PBEsol run on Pd2NiPtGe4 (Pm), -2.4% biaxial strain in the (001) plane, other dimensions held finished: mean density of states in a window of roughly ±0.2 eV centred on E_F = 0.316 states/eV per atom, strain energy E_s = 20.82 meV atom⁻¹, average in-plane stress (tensile positive) = -9.473 GPa
WC run on Y2RhZn (P4/mmm) (remark: doubtful) finished: mean density of states in a window of roughly ±0.2 eV centred on E_F = 0.691 states/eV per atom, average Fermi velocity = 4.200 10⁵ m/s
r2SCAN run on Pb2ZrNbO6 (lead zirconium niobium oxide) (P4/mmm), at 5 GPa finished: mean density of states in a window of roughly ±0.2 eV centred on E_F = 0.348 states/eV per atom
WC run on Ag-Cu-Pd-In compound AgCuPdIn (F-43m) finished: mean density of states in a window of roughly ±0.2 eV centred on E_F = 0.328 states/eV per atom, average Fermi velocity = 11.10 10⁵ m/s
vdW-DF2 run on SiAl2 (P-3m1) (remark: doubtful: the k-mesh, or the interpolation on it, may be too coarse) finished: mean density of states in a window of roughly ±0.2 eV centred on E_F = 0.403 states/eV per atom
r2SCAN run on PtPdSi (platinum palladium silicide) (Pm) finished: mean density of states in a window of roughly ±0.2 eV centred on E_F = 0.186 states/eV per atom
PBE+D3 run on Li-Ag-Sn compound Li3Ag3Sn2 (R3m), -1% uniaxial strain along [1-100] finished: mean density of states in a window of roughly ±0.2 eV centred on E_F = 0.249 states/eV per atom
PBEsol run on Al-Cu compound AlCu (P4/mmm), -1% biaxial strain in the (110) plane finished: mean density of states in a window of roughly ±0.2 eV centred on E_F = 0.302 states/eV per atom, average Fermi velocity = 9.563 10⁵ m/s, strain energy E_s = 2.167 meV atom⁻¹, average in-plane stress (tensile positive) = -2.753 GPa
PBE run on W3Ti2Si4 (tungsten titanium silicide) (C2/m), on the lattice of W3Zr2Si4 finished: mean density of states in a window of roughly ±0.2 eV centred on E_F = 0.593 states/eV per atom
PW91 run on B2 AlCo, at 3 GPa finished: mean density of states in a window of roughly ±0.2 eV centred on E_F = 0.414 states/eV per atom, average Fermi velocity = 2.864 10⁵ m/s
LDA run on Fe6GaAs (iron gallium arsenide) (P-6m2), no spin finished: mean density of states in a window of roughly ±0.2 eV centred on E_F = 2.459 states/eV per atom
r2SCAN run on Fe-Pt compound FePt (Pm-3m), on the lattice of FeCo finished: mean density of states in a window of roughly ±0.2 eV centred on E_F = 0.893 states/eV per atom, average Fermi velocity = 4.436 10⁵ m/s, electron spin polarization in an energy window around E_F = -79.29 %, maximum atom-resolved spin moment = 2.909 μB [measured: unstrained FePt (P4/mmm): ordered moment = 2.8 μB (for Fe)]
PBEsol run on CoPd3B2 (cobalt palladium boride) (Fmm2), on the lattice of CoNi3B2 finished: mean density of states in a window of roughly ±0.2 eV centred on E_F = 0.558 states/eV per atom, maximum atom-resolved spin moment = 0.000 μB
PW91 run on Cu-Ir-Pt compound Cu6Ir3Pt (P-6m2), +2.4% biaxial strain in the (0001) plane finished: mean density of states in a window of roughly ±0.2 eV centred on E_F = 0.991 states/eV per atom
PBEsol run on D022 TaAl3 (I4/mmm) finished: mean density of states in a window of roughly ±0.2 eV centred on E_F = 0.158 states/eV per atom, average Fermi velocity = 3.522 10⁵ m/s
PBEsol run on LaCoO3 (lanthanum cobalt oxide) (Imma) finished: mean density of states in a window of roughly ±0.2 eV centred on E_F = 0.738 states/eV per atom, electron spin polarization in an energy window around E_F = -67.35 %, maximum atom-resolved spin moment = 1.095 μB